DFT results

When a neutral Te vacancy (V_Te) in Li3TaTe4 (space group No. 215) is calculated with r2SCAN+rVV10, the change in net spin moment caused by a single vacancy is 0.00 μB. We ran HSE06 on (CH4)8(CS2) (space group No. 5) and found that its theoretical energy gap is 4.87 eV. When AgSb2Te3Cl (space group No. 11) is calculated with r2SCAN+rVV10, the elongation of the equilibrium crystal shape is 1.04, the degree of flatness of the equilibrium particle shape is 1.29, the surface area fraction of the dominant form on the equilibrium crystal shape is 28 %, the average surface energy of the equilibrium crystal shape is 0.33 J m⁻², the formation energy of a 5 nm nanoparticle is -0.197 eV/atom and the ECS sphericity is 0.91. We ran HSEsol on Tl2ThBr6 (space group No. 15) and found that its formation energy from the elements is -1.50 eV/atom. When Pt2OS (space group No. 115) is calculated with HSE06, the average volume per atom is 15.4 Å³ per atom. When Ti36SnSi17N18 (space group No. 187) is calculated with PBEsol, the theoretical density is 4.89 g/cc, the E_hull (compound itself excluded from the hull) is 24 meV/atom and the electronic DOS g(EF) is 0.37 per eV per atom. We ran r2SCAN on Fe3Rh4Al (space group No. 229) and found that its average volume per atom is 13.4 Å³ per atom. When Zn2GeO4 (space group R-3) is calculated with r2SCAN+rVV10, the average volume per atom is 13.2 Å³ per atom. As measured, it has a volume of 13.41 Å³/atom (diffraction).